Computed values

With LDA, we obtain for a (11-20)-oriented rhombohedral Al1 In1 P1 Sb1 surface (space group R3m, no. 160) (film 10.7 angstroms in thickness) an IP of 5.21 eV.

Calculations on monoclinic Ag1 S1 (space group C2/c, no. 15) with PBEsol yield an electronic density of states near the Fermi level (within about 0.2 eV) of 0.358 states/eV per atom and a ⟨vF⟩ of 6.026 10⁵ m/s.

With PBEsol, we obtain for the point defect Se_S (q = 0) in tetragonal S1 Se2 Te1 Zn4 (space group I-42m, no. 121) (32-atom cell, chemical potentials of the pure elements) a formation energy of 0.31 eV.

With WC, we obtain for a (0001)-oriented rhombohedral Fe3 Ni2 surface (space group R-3m, no. 166) (film 8.1 angstroms in thickness) an electronic density of states near the Fermi level (within about 0.2 eV) of 1.269 states/eV per atom, a spin polarization around the Fermi energy of -72.99 % and a largest local spin magnetic moment μ_spin of 3.260 μ_B.

Calculations on orthorhombic As1 In3 P2 (space group Imm2, no. 44) with r²SCAN+D4 yield a theoretical bandgap of 0.68 eV.

Calculations on Li2Ga (space group Cmcm) with LAK yield an electronic density of states near the Fermi level (within about 0.4 eV) of 0.228 states/eV per atom.

Calculations on Si3Ge3N8 (space group R-3m) with HSE06@PBE yield a theoretical bandgap of 3.79 eV.

With B3LYP, we obtain for monoclinic lead zirconate titanate 50/50 (space group Pm, no. 6) a theoretical maximum gap around the Fermi energy of 3.942 eV and a theoretical energy gap between occupied and unoccupied states of 3.942 eV.

With PBEsol, we obtain for Au substituting for Pt (next to 2 Ag, 4 Al, 4 Cu and 2 Pt) in Pt5AgCu3Al3 (space group P2/m) (10% Au) an electronic density of states near the Fermi level (within about 0.4 eV) of 0.251 states/eV per atom.

When TaC (Fm-3m) is measured, the bulk modulus is 330 GPa (298 K, isothermal). With r²SCAN+D3(BJ)-ATM, we obtain for cubic tantalum monocarbide a bulk modulus B of 346 GPa.

Experiment gives InP (F-43m) a band gap of 1.42 eV. Calculations on cubic indium(III) phosphide (space group F-43m, no. 216) with HSE06 yield a theoretical bandgap of 1.32 eV.

With LDA, we obtain for an ultrathin sheet of chromium(III) oxide chloride a largest local spin magnetic moment μ_spin of 2.779 μ_B.

With PBEsol, we obtain for the point defect Sn_Pb in rocksalt lead(II) selenide (space group Fm-3m, no. 225) (site fraction 1/16) (remark: doubtful) a ΔE_sub of 0.22 eV.

With PBEsol, we obtain for a (11-20) slab of As1 Ga1 In1 P1 (ca. 8 Å thick, in the ordered crystal's own setting, outermost As sites occupied by Sb) a conduction band minimum below the vacuum level of 3.78 eV.

With PBE0@PBE, we obtain for the point defect In_Ga (site 2 of 2) in trigonal Al2 As3 Ga1 (space group P3m1, no. 156) (site fraction 1/8) a theoretical maximum gap around the Fermi energy of 2.183 eV and a theoretical energy gap between occupied and unoccupied states of 2.183 eV.

With BLYP+D3, we obtain for LuInAl2O6 (space group R3) a theoretical bandgap of 2.99 eV.

Calculations on the (001) surface of NaBH4 (space group P42/nmc) (11.6 Å film) with LDA yield an IP of 6.85 eV.

Measurements on bulk ZrO2 (monoclinic, P21/c) find a smallest direct gap of 5.3 eV (electron energy loss spectroscopy). With HSE06@PBE, we obtain for a (110)-oriented anatase-type zirconium oxide surface (space group I4_1/amd, no. 141) (film 5.7 angstroms in thickness) a theoretical Eg (direct) of 5.798 eV.

With PBEsol, we obtain for a (010)-oriented monoclinic ordered GaP0.25As0.75 surface (space group Cm, no. 8) (film 4.0 angstroms in thickness) an IP of 5.35 eV.

With optB86b-vdW, we obtain for an ultrathin sheet of monoclinic Ge1 I3 Na1 (space group P2_1/m, no. 11) (2 layers thick) a conduction band minimum below the vacuum level of 3.47 eV.

Calculations on cubic strontium chromium rhenium oxide (space group Fm-3m, no. 225) with PET-OMat-S (machine-learned potential) yield a volume per atom of 12.4 Å³/atom.

With vdW-DF-C09, we obtain for a neutral Ti vacancy (site 1 of 2) in KLaTi2O6 (space group Cm) (30-atom cell) a total spin magnetic moment of the cell of 4 μ_B and a largest local spin magnetic moment μ_spin of 0.693 μ_B.

Calculations on orthorhombic Nb3 S8 Sn1 (space group Imm2, no. 44) with PBE (remark: doubtful) yield an electronic density of states near the Fermi level (within about 0.4 eV) of 0.572 states/eV per atom.

Calculations on monoclinic Bi1 S3 Sb3 Te3 (space group Cm, no. 8) with PBE+D3(BJ) yield an a of 14.80 Å, a b of 4.049 Å, a unit-cell edge length c of 9.201 Å, a volumetric mass density of 6.361 g/cm^3, an average nearest-neighbor distance of 2.698 Å and a conventional unit cell angle β of 94.27 °.